Simulation summary

Q: What does r²SCAN give for Ca2CuAl4Ge2 (I4/mmm)?
A: The bulk modulus B is 68 GPa.

Q: What does r²SCAN give for C40 niobium disilicide (P6₂22)?
A: The bulk modulus B is 184 GPa.
Experiment gives NbSi2 (P6222) a bulk modulus of 191.5 GPa (single crystal, resonant ultrasound spectroscopy).